Computed values

At the r²SCAN+SOC level, ScPt2Zn (P4/mmm, #123) shows an electronic density of states near the Fermi level (within about 0.2 eV) of 0.231 states/eV per atom and an average Fermi velocity of 8.082 10⁵ m/s.
At the rMS-RPBEl level, NaZr2BiTe2 (R-3m) (at 1.5 GPa) shows an electronic density of states near the Fermi level (within about 0.2 eV) of 0.373 states/eV per atom.
According to HSE06 hybrid DFT, Sc2SiTe (R-3m) (+2% biaxial strain in the (10-10) plane, other dimensions held) has an electronic density of states near the Fermi level (within about 0.2 eV) of 0.109 states/eV per atom, an E(ε) − E(0) of 9.542 meV per atom and a mean in-plane normal stress in the tension-positive convention of 3.186 GPa.
According to GGA-PBEsol, Ga3SiCN3 (Pm, #6) has a minimum optical phonon frequency ω_min at the Γ point (imaginary modes negative) of 141.4 cm⁻¹, an average electronic part of the relative permittivity of 6.072 and a directionally averaged long-wavelength refractive index of 2.464.
According to EAM (force field), TaPt (Pmma) (-2% uniaxial strain along [001]) (remark: doubtful: it relaxed to a cell whose proportions differ from the given one's by over 8%) has an E(ε) − E(0) of 2.895 meV per atom and a uniaxial stress σ (positive in tension) of -2.801 GPa.
According to r2SCAN meta-GGA, ilmenite ZnSnO3 (+3.6% uniaxial strain along [0001], other dimensions held) (remark: without LO-TO splitting) has a highest Γ-point phonon frequency of 609 cm⁻¹.
According to MACE-MPA-0 (machine-learned potential), CsScSeTe (R3m) has a single-crystal elastic constant C44 of 21.07 GPa, a Poisson's ratio ν_H in the Hill approximation of 0.237, a v_L (polycrystal) of 3.558 km s⁻¹, a transverse sound velocity v_t of the polycrystalline aggregate of 2.088 km s⁻¹ and a Θ_D (elastic) of 214.4 K.
At the PBE0 level, ilmenite-type NaNbO3 shows a theoretical band-gap energy of 6.43 eV. In experiments on NaNbO3 (Pbcm), the band gap is 3.48 eV.
According to GGA-PBEsol, CsRbThPbS4 (P2/m) has an orientationally averaged effective hole mass (harmonic average) of 0.611 m0, a Hill shear modulus of 21.66 GPa, an E_Hill of 55.13 GPa, a maximum zone-centre phonon frequency ω_max of the modelled cell of 285.7 cm⁻¹, an energy relative to the composition-weighted average of Rb2ThPbS4 and Cs2ThPbS4 in their P2/m forms of -4.576 meV per atom and a Poisson's ratio ν_H in the Hill approximation of 0.273.
At the GGA-PBEsol level, NdOs2Al2B (P4/mmm, #123) (remark: doubtful) shows a formation enthalpy of -0.47 eV/atom.
At the GGA-PBEsol level, RbNaAg2Se2 (P-3m1, #164) shows a single-crystal elastic constant C44 of 14.16 GPa, a Poisson's ratio ν_H in the Hill approximation of 0.295, a v_L (polycrystal) of 3.197 km s⁻¹, a transverse sound velocity v_t of the polycrystalline aggregate of 1.723 km s⁻¹ and a Θ_D (elastic) of 196.0 K.
According to SevenNet-0 (machine-learned potential), Sr2Cu2SiGe (P-6m2, #187) has a bulk modulus B of 51 GPa.
At the HSE06 hybrid DFT level, Sr3Au2Mg2P4 (P-3m1, #164) shows a Hill shear modulus of 42.89 GPa, an E_Hill of 105.3 GPa, a single-crystal elastic constant C11 of 141.3 GPa, a single-crystal elastic constant C12 of 48.45 GPa, a single-crystal elastic constant C13 of 28.95 GPa and a single-crystal elastic constant C33 of 99.46 GPa.
At the r2SCAN meta-GGA level, RaAu2Br6 (Immm) shows an atomic volume of 33.1 Å³ per atom.
According to r2SCAN meta-GGA, Ca2Zn3Se4Te (Imm2, #44) (remark: without LO-TO splitting) has a highest Γ-point phonon frequency of 275 cm⁻¹.
At the HISS level, CaClI (C2/m, #12) (+1.5% uniaxial strain along [001]) shows a theoretical E_g^dir of 5.803 eV.
According to GGA-PBEsol, ZrRuPdSi2 (I-4m2) has a ρλ perpendicular to the c-axis of 15.54 10⁻¹⁶ Ω m², a ρλ product along [001] of 8.815 10⁻¹⁶ Ω m², a Poisson's ratio ν_H in the Hill approximation of 0.295, a v_L (polycrystal) of 6.433 km s⁻¹, a transverse sound velocity v_t of the polycrystalline aggregate of 3.468 km s⁻¹ and a Θ_D (elastic) of 464.7 K.
At the GGA-PBEsol level, RuPt (Pm-3m) (on the lattice of RuAl) (remark: without LO-TO splitting) shows a highest Γ-point phonon frequency of 225 cm⁻¹.
According to GGA-PBEsol, NaLi3Be2Te2S2 (Cm, #8) has a maximum zone-centre phonon frequency ω_max of the modelled cell of 580.1 cm⁻¹.
According to GGA-PBEsol, Ag2ScGaSe2Te2 (C2, #5) (remark: doubtful) has a conduction-band effective mass of 0.29 m0.
At the r2SCAN meta-GGA level, rock-salt CdSe (-1% biaxial strain in the (001) plane) shows an electronic density of states near the Fermi level (within about 0.2 eV) of 0.160 states/eV per atom, an average Fermi velocity of 3.154 10⁵ m/s, an E(ε) − E(0) of 2.283 meV per atom and a mean in-plane normal stress in the tension-positive convention of -1.409 GPa.
At the GGA-PBEsol level, SrPbF6 (R-3, #148) shows a Hill shear modulus of 7.83 GPa, an E_Hill of 15.26 GPa, a single-crystal elastic constant C11 of 14.95 GPa, a single-crystal elastic constant C12 of -7.17 GPa and a single-crystal elastic constant C13 of 4.36 GPa.
According to DFT-LDA, Cs3KH4O4 (P1) has a conduction-band effective mass of 0.37 m0.
According to DFT-LDA, Pb2MnO2Cl2 (I4/mmm, #139) (remark: doubtful: it includes the strain energy of another functional's geometry) has a formation enthalpy of -1.43 eV/atom.
At the r2SCAN meta-GGA level, Ba2PbSrO4 (Cmmm, #65) (remark: doubtful) shows an orientationally averaged effective hole mass (harmonic average) of 0.857 m0.
At the HSE06+D3(BJ) level, Nb4S3Se5 (P3m1, #156) (-1.2% uniaxial strain along [1-100]) shows a theoretical band-gap energy of 0.00 eV.
According to WC, TaTi3C4 (Pm-3m, #221) has an atomic volume of 10.2 Å³ per atom.
At the optB86b-vdW level, RbCeS2 (R-3m, #166) (+2.4% uniaxial strain along [1-100]) shows an atomic volume of 29.4 Å³ per atom. Measurements on unstrained RbCeS2 (R-3m) find a volume of 29.77 Å³/atom (293 K, diffraction).
According to GGA-PBEsol, Sn5S4Se (I4/mmm, #139) has a bulk modulus B of 60 GPa.
At the CAM-B3LYP+SOC level, AgCuCdSiTe4 (I-4, #82) shows a theoretical E_g^dir of 3.252 eV, a Hill shear modulus of 21.63 GPa, an E_Hill of 56.09 GPa, a single-crystal elastic constant C11 of 66.50 GPa, a single-crystal elastic constant C12 of 37.89 GPa and a single-crystal elastic constant C13 of 35.93 GPa.
At the PET-OMAD-S (machine-learned potential) level, MoIr2Al (P4/mmm, #123) shows a single-crystal elastic constant C44 of 184.8 GPa, a Poisson's ratio ν_H in the Hill approximation of 0.261, a v_L (polycrystal) of 5.603 km s⁻¹, a transverse sound velocity v_t of the polycrystalline aggregate of 3.187 km s⁻¹ and a Θ_D (elastic) of 437.9 K.
According to PET-OMAD-S+D3(BJ) (machine-learned potential), Ga6Se5S (P3m1, #156) (+0.8% uniaxial strain along [1-100]) (remark: without LO-TO splitting) has a highest Γ-point phonon frequency of 326 cm⁻¹.